compound; space group; case; method; remark; result; observed
orthorhombic GaAl3N3P; Amm2; -; vdW-DF3-opt2; -; volume 12.9 Å³/atom; -
GaAlP2; I-42d; +3% biaxial strain in the (001) plane; r2SCAN; -; "lattice constant a 5.625 Å; lattice constant c 10.62 Å; density 3.137 g/cm³; mean distance to the nearest neighbour 2.391 Å; shortest distance from Al to its first shell of neighbours 2.391 Å; longest distance from Al to its first shell of neighbours 2.391 Å"; -
paratellurite (tellurium dioxide); -; -; r2SCAN+D3(BJ); -; calculated smallest direct gap 3.537 eV; smallest direct gap 3.79 eV (alpha-TeO2 (paratellurite), powder, diffuse reflectance spectroscopy)
rhombohedral CdCN2 (cadmium cyanamide); R-3m; -; vdW-DF3-opt1; -; volume 13.0 Å³/atom; volume 13.10 Å³/atom (diffraction)
La2Rh4Zn5In; Cmmm; -; SG4; -; density of states within about 0.4 eV of the Fermi level 0.585 states/eV per atom; -
double perovskite barium zinc tungstate; -; -; HSE06; -; calculated smallest direct gap 4.556 eV; -
tetragonal FeTaO4 (iron(III) tantalate); I-4m2; -3.6% equibiaxial strain in (001); r2SCAN+rVV10; -; volume 12.0 Å³/atom; -
rhombohedral Sc2O3 (scandium oxide); R-3c; -; OFR2; doubtful: it includes the strain energy of another functional's geometry; formation energy -3.64 eV/atom; Sc2O3 (Ia-3): formation enthalpy -1908 kJ/mol (298 K, Kubaschewski thermochemical tables)
RbScSe2; R-3m; -; PBEsol; -; "elastic constant C13 25.42 GPa; elastic constant C33 83.34 GPa; elastic constant C44 28.19 GPa; Poisson's ratio (Hill average) 0.245; longitudinal speed of sound in a polycrystal 4.183 km/s; transverse speed of sound in a polycrystal 2.429 km/s"; -
monoclinic NaY2AgSe4; P2/m; ε_[010] = -3%, uniaxial; HLE17; -; calculated smallest direct gap 2.320 eV; -
monoclinic CuAgCdSiS2Te2; C2; -; PBEsol; -; formation energy -0.27 eV/atom; -
tetragonal MgCdZn2; I4/mmm; -; WC; doubtful; mean Fermi velocity 11.60 10⁵ m/s; -
rhombohedral Ga2Al5As2Sb5; R3m; ε_[0001] = +2.4%, uniaxial; HSE06; -; calculated band gap 0.92 eV; -
orthorhombic Co4HfTaSi4; Cmmm; -; PBEsol; -; elastic Debye temperature 506.2 K; -
LuNbS4; P2/c; -; optB88-vdW; doubtful: it includes the strain energy of another functional's geometry; formation energy -1.49 eV/atom; -
rhombohedral TiF (titanium monofluoride); R-3m; -; r2SCAN+D3(BJ)-ATM; -; volume 13.0 Å³/atom; -